First-principles data

testibiopalladite (PdSbTe) by DFT (r2SCAN) → shear modulus 36 GPa, Young's modulus of elasticity 95 GPa
LiIn(CN2)2 in Pbcn, (001) surface by the study of adsorption in HSE06 (starting from r²SCAN's structures) → adsorption energy E_ads of H at the HSE06 level 0.56 eV
Mg₄Zr in #12 by DFT (r2SCAN) → cell volume per atom 22.4 Å³/atom
Zr₄ZnGa₃ in #25, (001) surface by the study of adsorption in HSE06 (starting from r²SCAN's structures) (remark: on one of two sides that nearly tie) → adsorption energy E_ads of H at the HSE06 level -0.72 eV, E_ads(H) − E_ads(N) (HSE06) 1.19 eV
AgSbTeO₆ in #74 by DFT (r2SCAN) → formation energy from the elements -1.06 eV/atom
lanthanum calcium oxyborate (Ca₄LaO(BO₃)₃) in #8 by hybrid DFT (HSE06) → calculated min. direct gap 6.07 eV
ZnGa₂GeN₄ in #121, start: r²SCAN by G0W0@r²SCAN → min. E_g^dir (G0W0, r2SCAN start) 3.25 eV, energy of the minimum direct gap above E_g in r²SCAN-based G₀W₀ 0.00 eV; vs expt.: ZnGa2GeN4 (alloy, P63mc): band gap 3.02 eV
Y₂Nb₂C₃ in #12 by DFT (r2SCAN) → magnetization M 0.00 μB per atom
KAsSe₂ in #9 by r²SCAN+rVV10 → lowest antisite pair formation energy 0.51 eV
δ-gallium selenide in #186, orbitals: Ga Se by r²SCAN+rVV10 → calculated difference between the minimum direct gap and the fundamental band gap of the freestanding monolayer 0.09 eV, single-layer E_vac − E_VBM (E_vac − E_F for a metal) 6.07 eV, vacuum-level shift from one side of a freestanding layer to the other 0.00 eV, calculated band gap increase from bulk to freestanding monolayer 1.11 eV, total magnetic moment per area of an isolated single layer 0 μB per nm²
In₂GeSe in #122 by DFT-PBEsol → calculated band gap 0.00 eV
Mg₂FeIr₅B₂ in #127 by DFT (r2SCAN) → maximum local magnetic moment 3.26 μ_B, spontaneous magnetization 0.00 T, spin polarization ratio at the Fermi energy (absolute value) 0.00 %, energy gain of the FM state over the most stable alternative spin configuration -26 meV per magnetic atom
Zr5O2N in C2/c, interstitial Cl by DFT (r2SCAN) → change in total cell magnetisation on addition of one chlorine atom 0.00 μ_B
Y₃GaO₆ in #36 by DD-r²SCANH with spin-orbit coupling → calculated band gap 6.62 eV; vs expt.: band gap 5.49 eV (powder, UV-visible absorption)
BaIrO3 in C2/c, (111) surface by DFT (r2SCAN) → surface energy γ 0.89 J/m²
PbPo in Fm-3m by derived from r²SCAN, and from the RPA on the lowest face (on RPBE's orbitals, with r²SCAN's relaxation) → K_Ic (Griffith, RPA) 0.203 MPa √m
PrPd₂Cu₃ in #44, (011) surface by DFT (r2SCAN) → surface energy γ 1.34 J/m²
CsSbTeO₆ in #74 by r²SCAN+rVV10 → cell volume per atom 14.8 Å³/atom
HoCu₄Be in #187 by DFT (r2SCAN) (remark: 4f levels left out) → calculated band gap 0.00 eV
La₂GaN₃ in #15 by the study of doping limits (r²SCAN, against HSE06's band edges) → p-type Fermi level limit above E_v 0.96 eV
delafossite AgAlO2 in R-3m by the study of doping limits (r²SCAN, against HSE06's band edges) → n-type doping limit below the CBM 0.56 eV, p-type Fermi level limit above E_v -0.64 eV
CaGe(BO₃)₂ in #148 by DFT (r2SCAN) → formation energy from the elements -2.60 eV/atom
NaSbSe₂ in #141, without spin polarization by DFT (r2SCAN) → cell volume per atom 25.0 Å³/atom
LaSnH in #63, (021) surface by DFT (r2SCAN) → work function 4.06 eV
MgHf3N in Cmcm, (010) surface by RPBE → RPBE adsorption energy of O -2.144 eV
Ti2Ge3Si in Pmma by DFT (r2SCAN) → calculated band gap 0.00 eV
Mg₈HfPd₄₀Sb₇ in #139 by DFT (r2SCAN) → cell volume per atom 16.9 Å³/atom
Ir2Pt in P-3m1, (01-12) surface by r²SCAN+rVV10 → surface energy γ 2.87 J/m²
LiBiSi₂O₆ in #15, neutral vacant O site (Va_O) by DFT (r2SCAN) → total magnetic moment change ΔM upon vacancy formation 0.00 μ_B
NaCl-type dysprosium monosulfide by DFT (r2SCAN) → incompressibility 106 GPa
Rb₆Co₂O₇ in #14 by r²SCAN+U → maximum local magnetic moment 2.91 μ_B, spontaneous magnetization 0.00 T, energy gain of the FM state over the most stable alternative spin configuration -150 meV per magnetic atom
Ac₂BiO₂ in #139 by DFT (r2SCAN) → shear modulus 29 GPa, Young's modulus of elasticity 75 GPa